Computed values

At the r2SCAN meta-GGA level, LaRhGa (P-62m) shows a volume of 20.7 Å3/atom. According to r2SCAN meta-GGA, EuPd2 (Fd-3m) has a volume of 19.5 Å3/atom. According to r2SCAN meta-GGA, TbCr2Si2 (I4/mmm) has a volume of 17.0 Å3/atom. According to r2SCAN meta-GGA, LiCe3Pu3S8 (R-3m) has a volume of 24.5 Å3/atom. According to r2SCAN meta-GGA, Mg3AgIn12 (P4/mmm) has a volume of 24.1 Å3/atom. At the r2SCAN meta-GGA level, LaNiCuP2 (I-4m2) shows a volume of 16.5 Å3/atom. According to r2SCAN meta-GGA, ErCoC (P42/mmc) has a volume of 14.8 Å3/atom. At the r2SCAN meta-GGA level, TiRhIr4 (Cmmm) shows a volume of 14.2 Å3/atom. According to r2SCAN meta-GGA, veszelyite (Cu2Zn(PO4)(OH)3·2H2O) has a volume of 9.1 Å3/atom. Experimentally, it has a volume of 9.18 Å³/atom (296 K, diffraction). At the r2SCAN meta-GGA level, Ti6PtGa5 (Immm) shows a volume of 15.5 Å3/atom. At the r2SCAN+U level, MnCrF5 (C2/c) shows a volume of 12.9 Å3/atom. In the lab, it shows a volume of 13.26 Å³/atom (diffraction). According to r2SCAN meta-GGA, Zr4VFe5 (P4/mmm) has a volume of 15.8 Å3/atom. At the r2SCAN meta-GGA level, Nb2MnFe3 (P63/mmc) shows a volume of 13.8 Å3/atom. At the r2SCAN meta-GGA level, InSnO2 (R-3m) shows a volume of 15.8 Å3/atom. According to r2SCAN meta-GGA, Ac3ScRh2O9 (P-3m1) has a volume of 13.1 Å3/atom. According to r2SCAN meta-GGA, MnRuAs4 (P2/m) has a volume of 17.2 Å3/atom.